Calculated properties

LiPbI3 (Pm-3m, #221) | PET-OMAD-S (machine-learned potential) (remark: without LO-TO splitting) | highest Γ-point phonon frequency: 84 cm^-1
CoInO3 (R32), at 4 GPa | SevenNet-l3i5 (machine-learned potential) | cell volume per atom: 10.6 Å³ per atom
monoclinic BaBiO3 (C2/m, #12) | WC (remark: doubtful: the gap is so narrow that the bands may be crossed or inverted) | calculated bandgap energy: 0.09 eV
LuInTa2O8 (P2, #3), +1.5% biaxial strain in the (001) plane | PET-OMat-S+D3(BJ) (machine-learned potential) | strain energy: 4.615 meV atom⁻¹ | average in-plane normal stress (+ tensile, − compressive): 3.911 GPa
Sr3AlNbO7 (I4mm, #107), -0.5% biaxial strain in the (001) plane | GGA-PBEsol | cell volume per atom: 12.9 Å³ per atom
W3Mo5N8 (Pmm2), Pmm2 order with 44% unlike pairs | PET-OMat-S (machine-learned potential) | E_form: -0.40 eV atom⁻¹
ordered GaP0.25As0.75 (Pm, #6) | GGA-PBEsol | E_form: -0.32 eV atom⁻¹
baddeleyite-type TaNO, -1.2% uniaxial strain along [001] | PBE0@PBE | calculated minimum direct energy gap: 4.111 eV; vs measured: unstrained TaNO (P21/c): smallest direct gap = 2.67 eV (powder, optical)
Mg2CdCaSe4 (Cm, #8), on the lattice of Mg2CdCaS4 | GGA-PBEsol | calculated minimum direct energy gap: 1.833 eV
TiVC2 (Pmmm, #47) | GGA-PBEsol | density of states within about 0.2 eV of the Fermi energy: 0.544 states/eV per atom | average Fermi velocity: 4.207 10⁵ m/s
Co5Pd2 (C2/m, #12), -1.5% biaxial strain in the (100) plane | GGA-PBEsol | calculated bandgap energy: 0.00 eV
MoSSe (P-6m2, #187), +0.75% biaxial strain in the (0001) plane | PBE+D3(BJ) (remark: without LO-TO splitting) | highest Γ-point phonon frequency: 452 cm^-1; vs measured: MoSSe (Janus 2H-type monolayer, P3m1): highest zone-centre phonon = 441 cm⁻¹ (monolayer, 298 K, Raman)
Ru2Ir5Co5 (P3m1, #156), -2.25% biaxial strain in the (0001) plane, other dimensions held | GGA-PBEsol | mean nearest-neighbour (NN) spacing: 2.500 angstrom | shortest Ir–X distance (X in the first shell): 2.531 angstrom | maximum distance from Ir to its first-shell neighbors: 2.707 angstrom
BeY3PS4 (P-43m, #215), -1.5% biaxial strain in the (001) plane | GGA-PBE | cell volume per atom: 22.2 Å³ per atom
SnGeSi2O8 (Pm, #6), +1.6% uniaxial strain along [001] | GGA-PBEsol | effective mass of electrons: 0.32 mₑ
Bi2PCl2I, sheet | GGA-PBEsol | calculated bandgap energy: 1.20 eV